Calculated properties

PET-OMat-S (machine-learned potential) gives In3Ga (Cmmm) (at 2 GPa) (remark: doubtful: it relaxed to a cell whose proportions differ from the given one's by over 8%; without LO-TO splitting) an ω_max(Γ) of 131 cm-1.

LDA predicts that tetragonal BaTiO2S (P4/mmm) (10 GPa) has a calculated minimum direct band gap of 0.591 eV.

r²SCAN gives tetragonal La6ZnSnC2 (P4/mmm) a calculated band gap of 0.00 eV.

rev-vdW-DF2 predicts that SnMoS4 (P3m1) (at 4 GPa) has an atomic volume of 18.8 A^3/atom.

PBEsol predicts that NiZnIn2 (P-3m1) has a K_0 of 77 GPa.

LDA predicts that Ba2CdTeS6 (I4/m) (at 1.5 GPa) has an atomic volume of 24.7 A^3/atom.

In experiments on Mg2Ge (CaF2 type, Fm-3m) at ambient pressure, the hole mass is 0.31 m_e (two degenerate upper valence bands, single value). GLLB-SC predicts that cubic Mg2Ge (2 GPa) has a hole effective mass (harmonic mean over directions) of 0.221 m_e.

PBE0@PBE predicts that alpha-GeTe has a calculated minimum direct band gap of 1.552 eV.

PBE predicts that InSnBr3 (Pnma) has a hole effective mass (harmonic mean over directions) of 0.730 m_e.

HSE06@PBE predicts that trigonal ordered Hg0.25Zn0.75S (P3m1) ((0001) biaxial strain, ε = -1.5%) has a calculated band gap of 1.69 eV.

PET-OMAD-S (machine-learned potential) gives monoclinic InGa2Al3N6 (Cm) an atomic volume of 11.5 A^3/atom.

r²SCAN gives beta-LiAl (Fd-3m) ((001) biaxial strain, ε = +1.5%) a softest optical mode frequency at q = 0 (negative if unstable) of 262.3 cm-1.

PBE predicts that rhombohedral BiScO3 (R3c) (constrained to the BiFeO3 lattice) has a calculated minimum direct band gap of 3.118 eV.

PBEsol predicts that orthorhombic Ag5NiSn2 (Pmmn) (under biaxial strain of +1.6% in the (100) plane, other dimensions fixed) has a mean nearest-neighbor separation of 2.827 Å, a minimum first-shell coordination distance d_min of Ag of 2.805 Å and a first-shell Ag bond distance (max.) of 3.160 Å.

In experiments on Pt (Fm-3m), the volume is 15.08 Å³/atom (diffraction). PBEsol predicts that Pt has an atomic volume of 15.0 A^3/atom.

Experiment gives unstrained NiAs (P63/mmc) a volume of 14.07 Å³/atom (diffraction). PBE predicts that nickeline (NiAs) (P63/mmc) (-2% biaxial strain in the (0001) plane) has an atomic volume of 14.3 A^3/atom.